Q: What does MACE-MPA-0 (machine-learned potential) give for Rb2Ca2AsSb [P4mm] (+1.5% biaxial strain in the (001) plane)?
A: The energy relative to the unstrained cell is 1.722 meV/atom and the mean in-plane stress, positive in tension is 0.481 GPa.

Q: What does PBEsol+U give for CsLiCoF4 [P4/mmm] (at 4.5 GPa) (remark: doubtful)?
A: The magnetic moment is 0.0 μB per atom.

Q: What does MACE-MPA-0 (machine-learned potential) give for orthorhombic Ti2GaAl [No. 65]?
A: The shear modulus (Hill average) is 71.45 GPa, the Young's modulus (Hill average) is 179.7 GPa, the Poisson's ratio (Hill average) is 0.258, the longitudinal speed of sound in a polycrystal is 6.592 km/s, the transverse speed of sound in a polycrystal is 3.767 km/s and the elastic Debye temperature is 495.9 K.

Q: What does HSE06@PBE give for a free-standing 2D crystal of BiSbSe3?
A: The computed band gap is 1.1 eV.

Task: estimate the DFT-r2SCAN result for tetragonal hafnium oxide [No. 137] (under uniaxial strain of +1.6% in the [100] direction, other dimensions fixed).
Answer: mean distance to the nearest neighbour 2.064 Å, shortest distance from O to its first shell of neighbours 2.059 Å and longest distance from O to its first shell of neighbours 2.074 Å

Q: What does PBE+D3(BJ) give for Al4Te2SeS [Pm]?
A: The density is 3.683 g/cm³, the mean distance to the nearest neighbour is 2.460 Å, the lattice constant a is 6.642 Å, the lattice constant b is 3.866 Å, the lattice constant c is 8.694 Å and the β of the conventional cell is 106.8 °.

Q: What does DFT-PBEsol give for Mg4SSe2Te [P3m1]?
A: The computed band gap is 1.5 eV.

Q: What does PET-MAD-S 1.6 (machine-learned potential) give for a free-standing 2D crystal of WMoO6 (biaxial in-plane strain ε = +2%)?
A: The energy relative to the unstrained cell is 12.09 meV/atom and the mean in-plane stress, positive in tension is 5.427 N/m.

Q: What does PBE+D3 give for monoclinic P4O3S3 [No. 5]?
A: The electron effective mass is 0.67 electron masses.

Q: What does GFN1-xTB (tight binding) give for rhombohedral Co3NiSi4 [No. 146]?
A: The volume is 12 Å³ per atom.

Q: What does DFT-PBEsol give for BaH2 [Pnma] (+2.4% uniaxial strain along [100]) (remark: without LO-TO splitting)?
A: The highest zone-center phonon is 966 cm⁻¹.

Q: What does r2SCAN+rVV10 give for NaMgF3 [Pnma]?
A: The formation energy is -3.5 eV per atom.
When NaMgF3 (Pnma) is measured, the formation enthalpy is -1702 kJ/mol (powder, 298 K, precipitation calorimetry).

Task: estimate the DFT-PBE result for tetragonal Zn3SeTe2 [No. 119].
Answer: electron effective mass 0.09 electron masses

Task: estimate the DFT-PBEsol result for HfZrTi2O8 [P422] (-4.5% uniaxial strain along [110]).
Answer: electron effective mass 3.23 electron masses

Task: estimate the DFT-PBEsol result for Pt4Bi7Sb [R3] (-0.8% biaxial strain in the (0001) plane).
Answer: lattice constant a 9.318 Å, lattice constant c 11.87 Å, density 13.20 g/cm³, mean distance to the nearest neighbour 2.729 Å, shortest distance from Sb to its first shell of neighbours 2.667 Å and longest distance from Sb to its first shell of neighbours 2.986 Å

Task: estimate the GW (G0W0@PBE) result for hexagonal InScO3 [No. 194].
Answer: computed smallest direct gap 3.319 eV

Task: estimate the rev-vdW-DF2 result for monoclinic Sn3GeSe4 [No. 8].
Answer: volume 27 Å³ per atom

Q: What does DFT-HSE06 give for SnPbO3 [Amm2] (-3.6% biaxial strain in the (001) plane, other dimensions held)?
A: The computed band gap is 3.8 eV.
Experiment gives unstrained SnPbO3 (Fd-3m) a band gap of 2.8 eV (powder, UV-vis diffuse reflectance).

Task: estimate the SevenNet-0 (machine-learned potential) result for monoclinic Co4B3 [No. 15].
Answer: lowest optical phonon at the zone centre (negative if imaginary) 104.9 cm⁻¹

Task: estimate the PET-MAD-S 1.6+D3(BJ) (machine-learned potential) result for monoclinic Sc4GaN5 [No. 12].
Answer: volume 11 Å³ per atom

Task: estimate the DFT-PBE result for monoclinic Nb4SiCN2 [No. 12].
Answer: density of states within about 0.2 eV of the Fermi level 0.382 states/eV per atom

Task: estimate the DFT-r2SCAN result for Sr2HfTiO6 [Amm2] (started as Amm2) (remark: doubtful).
Answer: hole mass (harmonic mean over directions) 1.367 m_e

Task: estimate the DFT-PBEsol result for Pb2CdSn3Te6 [P4/mmm] (-1% uniaxial strain along [110]).
Answer: mean transverse strain 0.052 %

Q: What does SevenNet-l3i5 (machine-learned potential) give for Zr3Mo3C4Si2 [P-3m1]?
A: The shear modulus (Hill average) is 91.10 GPa, the Young's modulus (Hill average) is 237.1 GPa, the elastic constant C11 is 309.5 GPa, the elastic constant C12 is 145.3 GPa, the elastic constant C13 is 153.5 GPa and the elastic constant C33 is 266.6 GPa.

Task: estimate the DFT-PBE result for rhombohedral AgCuAl2 [No. 160].
Answer: density of states within about 0.2 eV of the Fermi level 0.296 states/eV per atom

Task: estimate the DFT-PBE result for orthorhombic BST50 [No. 38] (-1.5% uniaxial deformation along [010]).
Answer: longest distance from Ba to its first shell of neighbours 2.947 Å and mean transverse strain 1.037 %

Task: estimate the DFT-r2SCAN result for orthorhombic IrCoCu2Al4 [No. 35] (+2.25% uniaxial deformation along [010]) (remark: doubtful).
Answer: density of states within about 0.2 eV of the Fermi level 0.082 states/eV per atom

Task: estimate the AM05 result for titanium dioxide(B) (+2.4% (001) biaxial strain, out-of-plane dimension fixed).
Answer: electron effective mass 2.39 electron masses
In experiments on unstrained TiO2 (anatase, I41/amd), the electron mass is 1 m_e (smallest effective mass, slightly oxygen-deficient).

Q: What does DFT-PBE give for tetragonal TiWO5 [No. 107]?
A: The formation energy is -2.4 eV per atom.

Task: estimate the DFT-PBEsol result for tetragonal SrPbTi2O6 [No. 107].
Answer: density 6.666 g/cm³, mean distance to the nearest neighbour 2.037 Å, lattice constant a 5.513 Å, lattice constant c 7.975 Å and mean distance from the Pb site to its 12 nearest neighbours 2.788 Å

Task: estimate the DFT-PBEsol result for tetragonal Y2CuO4 [No. 139] (at 4 GPa).
Answer: lattice constant a 3.801 Å, lattice constant c 11.42 Å, density 6.147 g/cm³, mean distance to the nearest neighbour 2.079 Å, shortest distance from Cu to its first shell of neighbours 1.901 Å and longest distance from Cu to its first shell of neighbours 1.901 Å
When Y2CuO4 (I4/mmm) at ambient pressure is measured, a = 3.86, c = 11.72 Å (powder, X-ray diffraction).

Task: estimate the DFT-PBEsol result for Li3Co2NiO6 [C2/m] (+0.8% biaxial strain in the (001) plane).
Answer: longest distance from Li to its first shell of neighbours 2.250 Å and strain normal to the (001) plane -0.639 %